Calculated properties

Mo3N [P6322], on the lattice of Ti3N | LDA | DOS within ~0.2 eV of E_F 0.692 states/eV per atom
ordered Sn0.125Si0.875 [Cm], (001)-plane biaxial strain: -1.6% | evGW0@r2SCAN | computed smallest direct gap 1.123 eV
Al2Ga2PSb3 [R3m] | PET-OMat-S (machine-learned potential) (remark: without LO-TO splitting) | highest optical phonon frequency at Γ 411 cm⁻¹
Cu8PdPt [P4/m] | optB88-vdW (remark: doubtful) | DOS within ~0.2 eV of E_F 0.379 states/eV per atom
Ba2IrCu [R3m] | SevenNet-0 (machine-learned potential) | elastic stiffness coefficient c11 50.25 GPa | elastic stiffness coefficient c12 28.93 GPa | elastic stiffness coefficient c13 -0.05 GPa | elastic stiffness coefficient c33 -0.06 GPa | elastic stiffness coefficient c44 -0.04 GPa
SZr2 [P6_3/mmc] | HSE06 | DOS within ~0.2 eV of E_F 0.261 states/eV per atom
Ca2RhZn3 [R-3m] | HSE06 | lowest ω_opt(Γ) (< 0 if imaginary) 94.40 cm⁻¹
germanium phosphide [R3m] | optB88-vdW (remark: without LO-TO splitting) | highest optical phonon frequency at Γ 361 cm⁻¹ [observed: GeP (C2/m): highest zone-centre phonon = 375 cm⁻¹ (single crystal, polarised Raman)]
barium triselenide [P-42_1m], pressurized to 1 GPa | ωB97X | computed bandgap energy 6.7 eV [observed: BaSe3 (P-421m) at ambient pressure: band gap = 1.6 eV (powder, optical absorption edge)]
In3Ru2Sc3 [P-62m] | PET-MAD-S 1.6 (machine-learned potential) | elastic stiffness coefficient c44 41.85 GPa | polycrystalline Poisson's ratio ν (Hill average) 0.302 | aggregate compressional wave velocity V_P 4.501 km/s | v_t (polycrystal) 2.397 km/s | Debye temperature from elastic constants 295.7 K
HfS2Se2Ti [P-3m1], pressurized to 6 GPa | SG4 | DOS within ~0.2 eV of E_F 0.213 states/eV per atom
CsO2Sc [P6_3/mmc] | PBEsol | lowest ω_opt(Γ) (< 0 if imaginary) 48.79 cm⁻¹
ClKO2 [C2/c] | GAM (remark: doubtful) | hole eff. mass (directional harmonic avg.) 4.404 m0
As3BiSiSnZn2 [P1] | BEEF-vdW | average volume per atom 27 Å³/atom
L12 Rh3Ta | HISS+SOC | average volume per atom 14 Å³/atom [observed: volume = 14.38 Å³/atom (diffraction)]
NiAs-type NbS [P63/mmc], +1% uniaxial strain along [1-100] | HSE06 | average volume per atom 15 Å³/atom [observed: unstrained NbS (P63/mmc): volume = 15.42 Å³/atom (diffraction)]
PbSr4Te5 [I4/m] | rev-vdW-DF2 | average volume per atom 37 Å³/atom
Ga2In2SSe3 [Cm] | rVV10 | average volume per atom 27 Å³/atom
AsSnSr [P2_1/m] | HSE06 | average volume per atom 29 Å³/atom
HgSeSnTe [Cm] | PBEsol (remark: doubtful) | one-third of the trace of the high-frequency dielectric tensor 16.38 | directionally averaged long-wavelength refractive index 4.047
Ca2MgN2 [C2/m], +1% (001) biaxial strain, out-of-plane dimension fixed | r2SCAN | lowest ω_opt(Γ) (< 0 if imaginary) 143.3 cm⁻¹
AgNSr6 [C2/m] | PBEsol | lowest ω_opt(Γ) (< 0 if imaginary) 48.88 cm⁻¹
Ga3AlAsSb3 [P3m1], -2% uniaxial strain along [11-20] | PET-OMAD-S (machine-learned potential) | average volume per atom 27 Å³/atom
BiF6HgK [P-6] | PBEsol | bulk modulus B 73 GPa